DFT results

HSE06 gives orthorhombic Os2Si3 (space group Pbcn) an average volume per atom of 13.8 A^3/atom. Measurements on it find a volume of 13.74 Å³/atom (diffraction). PBE+U gives monoclinic Ag3VO4 (space group C2/c) an average volume per atom of 15.4 A^3/atom. In the lab, Ag3VO4 (C2/c) shows a volume of 14.58 Å³/atom (100 K, diffraction). r2SCAN+D3 gives cubic Ag3PO4 (space group P-43n) an average volume per atom of 13.4 A^3/atom. In the lab, it shows a volume of 13.68 Å³/atom (diffraction). vdW-DF2 gives A15 V3Si (space group Pm-3n) an average volume per atom of 13.6 A^3/atom. In experiments on it, the volume is 13.15 Å³/atom (diffraction). SCAN gives monoclinic Tl2SnS3 (space group C2/m) an average volume per atom of 27.9 A^3/atom. Experimentally, it has a volume of 27.15 Å³/atom (diffraction). r2SCAN+D3 gives C1b MnPtSn (remark: D3 may have made this false) an average volume per atom of 19.6 A^3/atom. As measured, MnPtSn (F-43m) has a volume of 20.48 Å³/atom (diffraction). MS2 gives alpha-MoO3 (space group Pnma) an average volume per atom of 13.6 A^3/atom. As measured, it has a volume of 12.68 Å³/atom (293 K, diffraction). PBEsol gives honeycomb Na2IrO3 an average volume per atom of 11.3 A^3/atom.